Benchmark for YbNi4P2 (P42/mnm)

Band gap. Measurements give 0 eV (metallic, no gap). Calculations give 0.00 eV with PBEsol, 0.00 eV with r²SCAN+rVV10, 0.00 eV with r²SCAN and 0.00 eV with HSE06.

Volume. Measurements give 12.75 Å³/atom (diffraction). Calculations give 12.31 Å³/atom with PBEsol, 12.77 Å³/atom with MACE-MPA-0 (machine-learned potential) and 12.53 Å³/atom with r²SCAN.

Lattice constant a. Measurements give 7.059 Å (powder X-ray diffraction), 7.056 Å (tetragonal ZrFe4Si2 type, 300 K, powder X-ray diffraction) and 7.052 Å (diffraction). Calculations give 7.042 Å with r²SCAN.